Q: What does r²SCAN give for tetragonal Pd-Cu-Au compound PdCuAu₆ [No. 123]?
A: The V/N is 16.5 Å^3/atom.

Q: What does r2SCAN+rVV10 give for monoclinic Cs₆HCl₃F₂ [No. 12]?
A: The V/N is 33.8 Å^3/atom.

Q: What does r²SCAN give for orthorhombic Ti-Ta-Nb compound Ti₃Ta₂Nb₃ [No. 71]?
A: The V/N is 17.8 Å^3/atom.

Q: What does r²SCAN give for meisserite (Na₅UO₂(HSO₄)(SO₄)₃·H₂O)?
A: The V/N is 12.4 Å^3/atom.
In experiments on Na5UO2(HSO4)(SO4)3·H2O (P-1), the volume is 12.53 Å³/atom (293 K, diffraction).

Q: What does r2SCAN+U give for monoclinic rubidium lithium neptunium bromide (RbLiNpBr₅) [No. 15]?
A: The V/N is 37.3 Å^3/atom.

Task: estimate the r²SCAN result for cubic PtAsSe [No. 198].
Answer: V/N 19.3 Å^3/atom

Task: estimate the r2SCAN+rVV10 result for monoclinic titanium tantalum selenide (TiTaSe₄) [No. 10].
Answer: V/N 22.1 Å^3/atom

Q: What does r2SCAN+U+rVV10 give for triclinic sodium silver manganese bromide (Na₂AgMnBr₆) [No. 1]?
A: The V/N is 26.8 Å^3/atom.

Q: What does r²SCAN give for Cs2Li2PuO4 [C2/m]?
A: The V/N is 16.5 Å^3/atom.

Task: estimate the r²SCAN result for tetragonal CuCm₂O₄ [No. 139].
Answer: V/N 13.3 Å^3/atom

Task: estimate the r²SCAN result for rhombohedral potassium platinum neptunium oxide (K₂PtNp₃O₁₂) [No. 166].
Answer: V/N 17.3 Å^3/atom

Q: What does r²SCAN give for tetragonal Mn-Ni-Zn compound MnNi₄Zn₅ [No. 123]?
A: The V/N is 12.1 Å^3/atom.